DFT results

- AlSiCN [P3m1], at 4 GPa: PET-MAD-S 1.6 (machine-learned potential) volume 10 Å³/atom
- ordered RbLiTe0.5Se0.5 [Imma]: r²SCAN volume 30 Å³/atom
- Y3PSe2 [P-3m1], on the lattice of Y3PS2: vdW-DF3-opt2 density of states within about 0.2 eV of the Fermi level 0.376 states/eV per atom
- MgHfFe4 [F-43m]: HSE06 calculated band gap 0.0 eV
- LuSbI6 [C2]: HSE06+D3 calculated band gap 3.2 eV
- Sr2Ag3In [Cm], at 2 GPa: PBEsol density of states within about 0.2 eV of the Fermi level 0.582 states/eV per atom
- LiAgGa2S4 [I-42m]: LDA lowest optical phonon at the zone centre (negative if imaginary) 60.78 cm⁻¹
- Sn3S5Te [P31m]: rVV10 calculated smallest direct gap 0.880 eV
- Al4NSb3 [I-42m]: HSE03+SOC volume 23 Å³/atom
- tetragonal TaNi3: r²SCAN lattice constant a 3.599 Å, lattice constant c 7.414 Å, density 12.35 g/cm³, mean distance to the nearest neighbour 2.545 Å, shortest distance from Ta to its first shell of neighbours 2.545 Å, longest distance from Ta to its first shell of neighbours 2.583 Å; vs lab value: a = 3.627, c = 7.455 Å (diffraction)
- Co4Ni [Immm]: GAM energy of formation 0.0 eV/atom
- BiLuO3 [R3c]: PET-MAD-S 1.6 (machine-learned potential) volume 15 Å³/atom
- RaInO6I [P312]: PBEsol (remark: doubtful) hole mass (harmonic mean over directions) 2.623 m_e
- NaLiGa2S4 [I-4]: r²SCAN+D3(BJ) (remark: doubtful: it includes the strain energy of another functional's geometry) energy of formation -1.2 eV/atom
- CdMg3O4 [R-3m]: PBEsol calculated smallest direct gap 2.389 eV
- C3Si5 [R3m]: LDA calculated band gap 0.0 eV